Simulation summary

Within SevenNet-0 (machine-learned potential), LuV₂O₆ (space group C2/m) (remark: doubtful: it relaxed to a cell whose proportions differ from the given one's by over 8%) is found to have an isotropic shear modulus μ (Hill approximation) of 30.82 GPa, a Young's modulus E in the Hill approximation of 84.19 GPa, a Poisson's ratio from the Hill-averaged bulk and shear moduli of 0.366, a polycrystalline P-wave velocity of 5.645 km s⁻¹, a vt (polycrystal) of 2.597 km s⁻¹ and a θD from the mean sound velocity of 352.8 K.
Within r²SCAN, KLuTe₂ (space group R3̄m) (at the lattice parameters of KGdTe₂) is found to have an isotropic shear modulus μ (Hill approximation) of 18.07 GPa, a Young's modulus E in the Hill approximation of 43.63 GPa, a C11 of 54.84 GPa, a C12 of 11.88 GPa and a C13 of 12.62 GPa.
Within PET-MAD-S 1.6 (machine-learned potential), Ta₂Zn (space group Fmmm) is found to have a heat of formation of -0.06 eV atom⁻¹.
Within HSE06, La₃GeN₂ (space group I4/mmm) is found to have a calculated band-gap energy of 0.00 eV.
Sc₅IrGa₂ (space group I4/mmm) was studied in r²SCAN, where its DOS near EF (about ±0.2 eV) equals 0.772 states/eV per atom, its isotropic shear modulus μ (Hill approximation) equals 34.26 GPa, its Young's modulus E in the Hill approximation equals 91.70 GPa, its C11 equals 154.9 GPa, its C12 equals 53.58 GPa and its C13 equals 78.61 GPa.
Within OFR2, HfNbF6 (space group P4/mmm) (P4/mmm order with 67% unlike pairs) is found to have a DOS near EF (about ±0.4 eV) of 0.683 states/eV per atom and a relative energy vs. Fm3̄m ordering of -2.935 meV atom⁻¹.
Within Stillinger-Weber (force field), Cd₃Zn₅S₆Se₂ (space group P3m1) is found to have an atomic volume of 22.3 Å^3/atom.
Within r²SCAN, a two-dimensional (2D) nanosheet of SnPbSe₂ (at the lattice parameters of SnHgSe₂) is found to have a calculated band-gap energy of 0.65 eV.
FeC₄O₄ (space group Ibam) (uniaxially strained by -2% along [100]) was studied in r2SCAN+rVV10, where its directionally averaged hole effective mass (harmonic mean) equals 2.759 m0, its energy relative to the unstrained structure equals 0.751 meV atom⁻¹ and its uniaxial tensile stress (negative in compression) equals -0.584 GPa.
VNi₇ (space group P6̄m2) (at the lattice parameters of HfNi₇) was studied in rVV10 (remark: doubtful), where its spin polarisation near the Fermi level equals -9.16 %.
RbTaCl₆ (space group C2/m) was studied in PBEsol (remark: doubtful: it relaxed to a cell whose proportions differ from the given one's by over 8%; without LO-TO splitting), where its ω_max(Γ) equals 376 1/cm.
WO₃ (space group P6/mmm) was studied in HSE06, where its atomic volume equals 10.5 Å^3/atom. In the lab, WO3 (P21/c) shows a volume of 13.22 Å³/atom (diffraction).
Within TASK, MgMoN₂ (space group P6₃/mmc) (uniaxially strained by +1% along [112̄0]) is found to have a conduction-band effective mass of 0.56 m0.
Mo2RhPt (space group Cmmm) was studied in TM, where its calculated band-gap energy equals 0.00 eV.
Al2Hf2O7 (space group C2/m) was studied in G0W0+BSE, where its binding energy of the lowest zero-momentum exciton equals 0.546 eV and its real part of the complex refractive index at 589 nm with excitonic effects equals 1.959.
Within MS1, Si₄CSn₃ (space group R3m) is found to have a DOS near EF (about ±0.2 eV) of 0.095 states/eV per atom.
Within PBEsol, Y₃Ta₂N₅O₂ (space group I4/mmm) (under 10 GPa) is found to have a calculated minimum direct energy gap of 0.278 eV.
Ta₂V₂CrRh (space group P2/m) was studied in HSE06 (remark: doubtful: it includes the strain energy of another functional's geometry), where its relative energy vs. Amm2 ordering equals 53.91 meV atom⁻¹.
Within PBEsol, TaTi₃SiC₂ (space group Cmcm) (remark: without LO-TO splitting) is found to have an ω_max(Γ) of 677 1/cm.
Within PBEsol, FePtNi₂ (space group P4/mmm) is found to have a net spin moment of 1.16 μB per atom.
TiC (space group P6̄m2) was studied in TASK, where its DOS near EF (about ±0.2 eV) equals 0.129 states/eV per atom.
Within HSE06, CMn₂ (space group C2/m) (↑↑↓↓ spin order) is found to have a calculated band-gap energy of 0.00 eV.
Within PBEsol, Cr₃SnN (space group Pm3̄m) is found to have a heat of formation of -0.24 eV atom⁻¹.
Zn₄AlGaO₇ (space group P6₃/mmc) was studied in PBEsol, where its atomic volume equals 11.0 Å^3/atom.